Calculated properties

C15b ZrNi5 was studied in optB88-vdW, where its volume equals 12.5 Å³/atom. Within HSEsol, tetragonal EuIr2Si2 (space group I4/mmm, no. 139) is found to have a volume of 16.8 Å³/atom. Measurements on EuIr2Si2 (I4/mmm) find a volume of 16.78 Å³/atom (diffraction).